Crystal, Space group, measured, Functional, Remark, Result
CoSb3, Im-3, "longitudinal speed of sound 4.65 km/s (skutterudite, 298 K, 95% dense), transverse speed of sound 2.83 km/s (skutterudite, 298 K, 99% dense), Debye temperature 307 K (skutterudite, 298 K, from elastic constants, 99.5% dense)", PBE+U, -, P-wave velocity 4.62 km s⁻¹; transverse sound velocity 2.77 km s⁻¹; Debye temp. 317 K
vacancy-ordered double perovskite Rb₂TeBr₆, -, -, r²SCAN, -, cell volume per atom 35.8 Å³ per atom
rhombohedral AgTaO₃, #161, "a = 5.528, c = 13.716 Å (trigonal)", revPBE+D3, -, lattice parameter along the a axis 5.537 angstrom; c-axis length 13.826 angstrom
ScF₃, #221, formation enthalpy -1629.2 kJ/mol (298 K), rev-vdW-DF2, -, formation enthalpy -4.07 eV atom⁻¹
Cs₂Hg₆S₇, #102, "a = 14.063, c = 4.189 Å (tetragonal, 215 K)", LAK, -, lattice parameter along the a axis 14.419 angstrom; c-axis length 4.274 angstrom
pyrite-type NiSe₂, #205, -, B3LYP, -, theoretical energy band gap 1.89 eV
double perovskite Sr₂AlNbO₆, -, -, r²SCAN, "of the electrons alone, at long wavelengths", index of refraction 2.06; linear birefringence 0.000
BaEu₂ZnO₅, #62, -, LDA, -, formation enthalpy -2.87 eV atom⁻¹
perovskite KCoF₃, -, -, PBE0, the highest polar mode's, transverse optical phonon frequency at the Γ point 220 cm^-1
SbSBr, Pnma, volume 26.75 Å³/atom (diffraction), MS2, -, cell volume per atom 28.2 Å³ per atom
CsYTe3O8, R-3, -, r²SCAN, -, theoretical direct band gap 3.88 eV
inverse Heusler Fe₂CoGa, -, -, BLYP, -, lattice parameter along the a axis 5.821 angstrom